First-principles data

Within DFT-r2SCAN, InP in P4_2/mnm is found to have a volume of 27.1 Å3/atom. In experiments on InP (F-43m), the volume is 25.03 Å³/atom (diffraction).

Within PET-OMat-S (machine-learned potential), Y2AgMg in Fm-3m is found to have a volume of 25.7 Å3/atom.

Within DFT-r2SCAN, HfZrRu2N4 in P2/m is found to have a volume of 10.5 Å3/atom.

Au2Zn3Cu3 in Pmmm (1 + 1 superlattice) was studied in PET-OMat-S (machine-learned potential), where its volume equals 14.3 Å3/atom.

Within DFT-r2SCAN, ZnInAsS in R3m is found to have a volume of 24.3 Å3/atom.

Pt5Pb in Cmmm was studied in DFT-PBEsol, where its volume equals 16.2 Å3/atom.

Sr3Pb3N2Bi2 in P-3m1 (2 + 2 superlattice) was studied in DFT-r2SCAN, where its volume equals 28.2 Å3/atom.

PbSnSe2 in R3m was studied in MS-B86bl, where its volume equals 29.8 Å3/atom.

Within rVV10, TaSe2 in R-3m is found to have a volume of 23.0 Å3/atom. Experimentally, TaSe2 (P63/mmc) has a volume of 21.58 Å³/atom (diffraction).

CuAl in Pm-3m was studied in DFT-PBEsol, where its volume equals 13.0 Å3/atom. Measurements on CuAl (C2/m) find a volume of 14.03 Å³/atom (diffraction).

TiMo in Pmma (2 + 2 superlattice) was studied in EAM (force field) (remark: doubtful: it relaxed to a cell whose proportions differ from the given one's by over 8%), where its volume equals 17.4 Å3/atom.

Within OFR2, AlInB4 in Pmmm (1/1 superlattice) is found to have a volume of 10.2 Å3/atom.